{"compound": "Pt2PbSrBa2O6", "space_group": "Cm", "method": "MACE-MPA-0 (machine-learned potential)", "mean atomic volume [Å³ per atom]": 17.2}
{"compound": "Co5IrNb2", "space_group": "Amm2", "method": "HSE06", "calculated electronic band gap [eV]": 0.00}
{"compound": "cesium hexafluoroiodate(V)", "space_group": "R-3m", "method": "HSE06", "mean atomic volume [Å³ per atom]": 22.1}
{"compound": "Al4Ga3InSr2Ba2", "space_group": "I4mm", "method": "r²SCAN", "mean density of states in a window of roughly ±0.4 eV centred on EF [states/eV per atom]": 0.290, "maximum zone-centre phonon frequency ω_max of the modelled cell [cm-1]": 266.3, "energy relative to the composition-weighted average of BaSrGa2Al2 and BaSrIn2Al2 in their P4mm forms [meV per atom]": 5.306}
{"compound": "LaHBrI", "space_group": "R3m", "system": "at 1 GPa", "method": "r2SCAN+D3(BJ)", "lowest zone-center optical phonon frequency (negative if imaginary) [cm-1]": 84.75}
{"compound": "ScTiZr6Cu4", "space_group": "I4mm", "method": "r²SCAN", "mean atomic volume [Å³ per atom]": 18.7}
{"compound": "AgCuPS4", "space_group": "I-4", "system": "-1.5% biaxial strain in the (001) plane", "method": "r²SCAN", "mean density of states in a window of roughly ±0.2 eV centred on EF [states/eV per atom]": 0.706, "elastic strain energy [meV per atom]": 1.198, "direction-averaged in-plane stress σip (positive for tension) [GPa]": -0.526}
{"compound": "Ti6N2O", "space_group": "P-31m", "method": "HSE06", "mean density of states in a window of roughly ±0.2 eV centred on EF [states/eV per atom]": 0.417}
{"compound": "AgK5O2S", "space_group": "P4/mmm", "method": "PBEsol", "c33 [GPa]": 69.61, "c44 [GPa]": 7.62, "Poisson's ratio (Voigt–Reuss–Hill average)": 0.304, "longitudinal wave velocity of the polycrystalline aggregate [km/s]": 4.152, "vt (polycrystal) [km/s]": 2.205, "Debye temperature derived from elastic moduli [K]": 244.3}
{"compound": "NbTe3Se8", "space_group": "C2/m", "method": "HSE06+D3(BJ)", "remark": "doubtful: the cell and its end members may not have kept one structure", "energy relative to the composition-weighted average of TeSe2 and NbSe2 in their C2/m forms [meV per atom]": 58.45}
{"compound": "TiAs2S6", "space_group": "R3", "system": "+0.75% biaxial strain in the (0001) plane", "method": "rVV10", "calculated Eg^dir [eV]": 1.330}
{"compound": "Na2Pd3O4", "space_group": "Immm", "system": "+1% uniaxial strain along [001]", "method": "HSE06", "lowest zone-center optical phonon frequency (negative if imaginary) [cm-1]": 73.21}
{"compound": "SrLiNaSe2", "space_group": "P3m1", "method": "WC", "energy relative to the composition-weighted average of Li2SrSe2 and Na2SrSe2 in their P-3m1 forms [meV per atom]": 25.31}
{"compound": "Ru3WSi4", "space_group": "R3", "method": "HISS", "calculated electronic band gap [eV]": 0.00}
{"compound": "Al3PdTi2", "space_group": "R-3m", "method": "MACE-MPA-0 (machine-learned potential)", "formation energy per atom [eV/atom]": -0.57}
{"compound": "bromosilane", "space_group": "Cmc21", "system": "at 1 GPa", "method": "MACE-MPA-0+D3(BJ) (machine-learned potential)", "lowest zone-center optical phonon frequency (negative if imaginary) [cm-1]": 61.28}
{"compound": "ZnCuAgGeTe4", "space_group": "I-4", "system": "-1.5% biaxial strain in the (001) plane", "method": "r²SCAN", "ε⊥ (normal to the (001) plane) [%]": 1.828}
{"compound": "Zn3CuTe4", "space_group": "P-43m", "system": "+2% biaxial strain in the (110) plane, other dimensions held", "method": "r²SCAN", "mean density of states in a window of roughly ±0.2 eV centred on EF [states/eV per atom]": 0.540, "elastic strain energy [meV per atom]": 7.725, "direction-averaged in-plane stress σip (positive for tension) [GPa]": 2.120}
{"compound": "Ni2Ag4Ti2B", "space_group": "I4/mmm", "method": "HISS", "calculated electronic band gap [eV]": 0.00}
{"compound": "Ga2InCo6Cr3", "space_group": "Immm", "method": "SevenNet-0 (machine-learned potential)", "bulk modulus B0 [GPa]": 184}
{"compound": "NaRbS", "space_group": "P4/nmm", "system": "-1% uniaxial strain along [001]", "method": "PBEsol+D3(BJ)", "mean atomic volume [Å³ per atom]": 25.4, "observed": "unstrained NaRbS (P4/nmm): volume = 27.78 Å³/atom (diffraction)"}
{"compound": "GaMn2Si", "space_group": "Cmmm", "method": "r²SCAN", "remark": "doubtful", "mean atomic volume [Å³ per atom]": 12.5}
{"compound": "Rb2SeI4", "space_group": "I4/mmm", "method": "SevenNet-0 (machine-learned potential)", "bulk modulus B0 [GPa]": 7}
{"compound": "KNaTe", "space_group": "F-43m", "method": "HSE06", "calculated Eg^dir [eV]": 2.823}
{"compound": "ZnCuPdLa", "space_group": "R3m", "method": "HISS", "bulk modulus B0 [GPa]": 74}
{"compound": "In5As2Sb3", "space_group": "R3m", "method": "HISS", "mean atomic volume [Å³ per atom]": 31.7}
{"compound": "cuprous aluminum tetrachloride", "space_group": "I-4", "method": "r2SCAN+D4+SOC", "remark": "doubtful: it relaxed to a cell whose proportions differ from the given one's by over 8%", "mean atomic volume [Å³ per atom]": 23.8, "observed": "CuAlCl4 (Pna21): volume = 25.06 Å³/atom (293 K, diffraction)"}
{"compound": "Hg2Cd4STe5", "space_group": "P3m1", "method": "Stillinger-Weber (force field)", "mean atomic volume [Å³ per atom]": 32.2}
{"compound": "AuRb2Br", "space_group": "R-3m", "method": "r2SCAN+D4", "calculated Eg^dir [eV]": 3.371}
{"compound": "NiTi2", "space_group": "I4/mmm", "system": "-1.2% biaxial strain in the (001) plane", "method": "HSE06", "mean atomic volume [Å³ per atom]": 14.3, "observed": "unstrained NiTi2 (Fd-3m): volume = 15.11 Å³/atom (diffraction)"}
{"compound": "orthorhombic CaZrO3", "space_group": "Pnma", "method": "SevenNet-0 (machine-learned potential)", "formation energy per atom [eV/atom]": -3.28, "observed": "formation enthalpy = -1766.9 kJ/mol (perovskite, 298.15 K)"}
{"compound": "InY2La", "space_group": "P4/mmm", "method": "HSE06", "mean density of states in a window of roughly ±0.2 eV centred on EF [states/eV per atom]": 0.865, "average band velocity magnitude at EF [10⁵ m/s]": 3.176}